First-principles data

* PbAl2HfO6 in Amm2: DFT-PBEsol transverse elastic wave velocity in the polycrystal 3.130 km/s, Debye temperature (elastic) 465.8 K
* triclinic C₆H₆Cl₂N₂O in P1̄, #2: r2SCAN+D3(BJ)-ATM V/N 11.2 Å³/atom
* monoclinic Cu₃AsSe₄ in Pm, #6: DFT-PBEsol formation enthalpy -0.07 eV atom⁻¹ [expt.: Cu3AsSe4 (I-42m): formation enthalpy = -146.3 kJ/mol (powder, 298 K, EMF)]
* orthorhombic AlPt₂ in Pnma, #62, (100) plane strained biaxially by +1.5%, remaining dimensions unchanged: r2SCAN-L D(E) averaged from about 0.4 eV below to about 0.4 eV above EF 0.370 states/eV per atom
* cubic MgAuY₂ in Fm3̄m, #225, +1% biaxial strain parallel to (111): mBEEF V/N 25.0 Å³/atom
* orthorhombic TaSrNO₂ in Pmc2₁, #26, [010] axis strained uniaxially by +1%: DFT-r2SCAN V/N 13.4 Å³/atom
* monoclinic TaTiO₄ in P2₁/c, #14: MS0 net magnetic moment μ 0.17 μB per atom
* tetragonal In₂BAs₃ in I4/mmm, #139: DFT-r2SCAN theoretical density 6.332 g/cm3, average nearest-neighbor distance 2.396 angstrom, a-axis lattice constant 3.716 angstrom, unit cell dimension c 17.67 angstrom, ⟨d⟩ from the B site to its 6 NNs 2.413 angstrom
* monoclinic SbCl₅ in P2₁/c, #14, under 4 GPa: DFT (LDA) (remark: doubtful) orientationally averaged effective hole mass (harmonic average) 3.439 m_0
* tetragonal PdPt₅Ta₄ in P4/mmm, #123, [100] axis strained uniaxially by +3%: r2SCAN+rVV10 D(E) averaged from about 0.2 eV below to about 0.2 eV above EF 0.652 states/eV per atom, uniaxial stress σ (positive in tension) 7.966 GPa
* WC-type MoN in P6̄m2, #187: WC D(E) averaged from about 0.2 eV below to about 0.2 eV above EF 0.551 states/eV per atom, average Fermi velocity 6.235 10⁵ m/s
* monoclinic InSbF₆ in C2/m, #12, [100] axis strained uniaxially by -1.5%: DFT-HSE06 calculated energy gap 4.13 eV
* monoclinic CdBH₅ in C2/c, #15, (001) plane strained biaxially by -1.5%, remaining dimensions unchanged: DFT (LDA) orientationally averaged effective hole mass (harmonic average) 0.955 m_0
* tetragonal Zn₅Hg₂O₇ in I4̄m2, #119: optB86b-vdW calculated energy gap 0.00 eV
* trigonal La₂CCl₂ in P3̄m1, #164: rVV10 calculated minimum direct band gap 0.435 eV
* hexagonal LaF₃ in P6₃/mmc, #194, [0001] axis strained uniaxially by +1%: PBEsol+D3 calculated energy gap 6.09 eV [expt.: unstrained LaF3 (P-3c1): band gap = 11.2 eV (at an unstated temperature)]
* trigonal CdB₂O₃F₂ in P31m, #157: DFT-HSE06 electron effective mass 0.55 m_0
* Pt5Ag3 in Amm2, -1% biaxial strain in the (001) plane: DFT-r2SCAN a-axis lattice constant 2.747 angstrom, lattice constant b 15.98 angstrom, unit cell dimension c 5.740 angstrom, theoretical density 17.12 g/cm3, average nearest-neighbor distance 2.742 angstrom, shortest Ag–neighbor distance in the first coordination shell 2.747 angstrom
* Bi5CN4 in I4/m: DFT-PBEsol D(E) averaged from about 0.2 eV below to about 0.2 eV above EF 0.169 states/eV per atom
* Ag3CuSe2 in R32, -0.5% biaxial strain in the (11-20) plane: HSE03 calculated energy gap 0.31 eV
* FeAg2 in Pnma: DFT-r2SCAN calculated energy gap 0.00 eV
* monoclinic CuAg₄Ir₃ in P2/m, #10: MS1 (remark: doubtful: it includes the strain energy of another functional's geometry) formation enthalpy 0.50 eV atom⁻¹
* RbAuS2O8 in P-1: DFT (LDA) calculated energy gap 1.92 eV
* rhombohedral AuK₅As₂ in R3̄m, #166: evGW0@PBEsol calculated energy gap 1.70 eV